formula; symmetry; method; result; experimental value
Bi2O5Sr2; P21/m; r²SCAN; "high-frequency relative permittivity 4.13; ε_ionic 5.24; optical index n 2.03; double refraction 0.166; reflectance R (hν < Eg) 0.116; αe 20.8 Å³ per formula unit"; -
HfS2; P63/mmc; HSE; "high-frequency relative permittivity 6.12; optical index n 2.47; double refraction 0.765; reflectance R (hν < Eg) 0.180; αe 11.1 Å³ per formula unit"; "HfS2 (CdI2 type, P-3m1): electronic permittivity = 5.3 (in the basal plane, 298 K, infrared reflectance); HfS2 (P-3m1): refractive index = 2.49"
CaF5Sb; Cc; HSE; "high-frequency relative permittivity 2.27; optical index n 1.51; double refraction 0.056; reflectance R (hν < Eg) 0.041; αe 8.27 Å³ per formula unit"; -
FeO3Sr2; Immm; r2SCAN+U and HSE06; "high-frequency relative permittivity 4.16; ε_ionic 9.66; optical index n 2.04; double refraction 0.180; reflectance R (hν < Eg) 0.117; αe 11.0 Å³ per formula unit"; -
Ba3SnP3; P21/c; r2SCAN and r2SCAN+rVV10; "high-frequency relative permittivity 9.24; ε_ionic 16.1; optical index n 3.04; double refraction 0.073; reflectance R (hν < Eg) 0.255; αe 38.5 Å³ per formula unit"; -
O8TiV3; Cc; HSE; "high-frequency relative permittivity 5.33; optical index n 2.31; double refraction 0.094; reflectance R (hν < Eg) 0.156; αe 19.6 Å³ per formula unit"; -
Pb2ZrTiO6; P4mm; r²SCAN; "high-frequency relative permittivity 5.77; ε_ionic 106; optical index n 2.40; double refraction 0.067; reflectance R (hν < Eg) 0.170; αe 20.2 Å³ per formula unit"; "PbZr0.5Ti0.5O3 (alloy, P4mm): refractive index = 2.54 (film, ellipsometry at 633 nm); PbZr0.5Ti0.5O3 (perovskite, P4mm): electronic permittivity = 5.64 (film, spectroscopic ellipsometry)"
KO12P3Th2; C2/c; HSE; "high-frequency relative permittivity 2.99; optical index n 1.73; double refraction 0.049; reflectance R (hν < Eg) 0.072; αe 23.1 Å³ per formula unit"; -
Ba2ScAlSe5; Cmc21; HSE; "high-frequency relative permittivity 5.60; optical index n 2.37; double refraction 0.098; reflectance R (hν < Eg) 0.165; αe 36.3 Å³ per formula unit"; -
FNZr; R-3m; r²SCAN; "high-frequency relative permittivity 5.45; ε_ionic 16.0; optical index n 2.34; double refraction 0.388; reflectance R (hν < Eg) 0.160; αe 5.04 Å³ per formula unit"; -
CaLaCrMoO6; Pc; r2SCAN+U and HSE06; "high-frequency relative permittivity 5.38; ε_ionic 15.8; optical index n 2.32; double refraction 0.081; reflectance R (hν < Eg) 0.158; αe 17.0 Å³ per formula unit"; -
Ba6Se5Te; C2/m; HSE; "high-frequency relative permittivity 4.78; optical index n 2.19; double refraction 0.005; reflectance R (hν < Eg) 0.139; αe 59.5 Å³ per formula unit"; -